How well do first-principles methods describe CsAlH5As3O12 (Cc)?

Volume
- calculated, DFT (r2SCAN): 11.76 Å³/atom
- experiment: 11.69 Å³/atom (293 K, diffraction)